Calculated properties

Task: estimate the r²SCAN result for YMg11Ag (space group C2/m).
Answer: volume 23 Å³ per atom

Q: What does r²SCAN give for CaPd7As2 (space group I4/mmm)?
A: The volume is 17 Å³ per atom.

Task: estimate the r²SCAN result for Cu6Zn5Si (space group Cmmm).
Answer: volume 12 Å³ per atom

Q: What does r²SCAN+rVV10 give for CuMn5Te8 (space group F-43m)?
A: The volume is 27 Å³ per atom.

Q: What does r²SCAN give for Mn2Co4Zn2C (space group I4/mmm)?
A: The volume is 11 Å³ per atom.

Task: estimate the r²SCAN+rVV10 result for Tl2CeMgSe4 (space group P2/m).
Answer: volume 28 Å³ per atom

Task: estimate the r²SCAN+rVV10 result for LiPuSn2Se4 (space group P2/m).
Answer: volume 26 Å³ per atom

Q: What does r²SCAN give for Sc11Ge10 (space group I4/mmm)?
A: The volume is 19 Å³ per atom.

Task: estimate the r²SCAN result for CeYS2 (space group R-3m).
Answer: volume 23 Å³ per atom

Q: What does r²SCAN+rVV10 give for BiInTe (space group Pnma)?
A: The volume is 35 Å³ per atom.

Q: What does r²SCAN give for RaY2Si3O10 (space group P2_1/m)?
A: The volume is 14 Å³ per atom.

Task: estimate the r²SCAN result for Na2Cu2NpS4 (space group C2/m).
Answer: volume 20 Å³ per atom

Q: What does r²SCAN+rVV10 give for C10H14O4Pd (space group P2_1/c)?
A: The volume is 9 Å³ per atom.

Task: estimate the r²SCAN+U result for SrCa3Mn3TiO12 (space group Amm2).
Answer: volume 11 Å³ per atom

Task: estimate the r²SCAN result for Li2Mg3Pt2Ga (space group P-4m2).
Answer: volume 16 Å³ per atom

Task: estimate the r²SCAN+rVV10 result for FrGdMnSe3 (space group Cmcm).
Answer: volume 31 Å³ per atom

Task: estimate the r²SCAN+rVV10 result for C9H9CrNO7 (space group Cc).
Answer: volume 11 Å³ per atom

Q: What does r²SCAN give for Y2Rh3ZnGa4 (space group P-4m2)?
A: The volume is 18 Å³ per atom.

Q: What does r²SCAN give for Cs2Al2O3F2 (space group C2/m)?
A: The volume is 19 Å³ per atom.

Q: What does r²SCAN+rVV10 give for AgSn4Se6 (space group Cm)?
A: The volume is 26 Å³ per atom.

Task: estimate the r²SCAN result for Sr2Au3InSn4 (space group P-4m2).
Answer: volume 26 Å³ per atom

Task: estimate the r²SCAN result for Ca2Pt3AgGa4 (space group P-4m2).
Answer: volume 19 Å³ per atom

Q: What does r²SCAN give for CaNbGe (space group P4/nmm)?
A: The volume is 22 Å³ per atom.

Q: What does r²SCAN give for Ni12AlAs3 (space group P4/mmm)?
A: The volume is 11 Å³ per atom.

Task: estimate the r²SCAN result for Sc3Pd4Al (space group I4/mmm).
Answer: volume 17 Å³ per atom

Q: What does r²SCAN give for Pb2TmSbO6 (space group C2/m)?
A: The volume is 14 Å³ per atom.

Task: estimate the r²SCAN+U result for UNpO4 (space group R-3m).
Answer: volume 14 Å³ per atom

Q: What does r²SCAN+U give for FeRhNbO6 (space group P42nm)?
A: The volume is 11 Å³ per atom.

Q: What does r²SCAN+U give for Ni5MnO4(BO3)2 (space group Pmc2_1)?
A: The volume is 9 Å³ per atom.

Q: What does r²SCAN give for ordered Zr0.25Ti0.75Ni3 (space group P4/mmm)?
A: The volume is 12 Å³ per atom.

In the lab, CuZn (Pm-3m) shows a volume of 12.77 Å³/atom (diffraction).
Q: What does r²SCAN give for CuZn (space group Pnma)?
A: The volume is 12 Å³ per atom.

Q: What does r²SCAN+U give for KNaNpCl6 (space group P-31c)?
A: The volume is 32 Å³ per atom.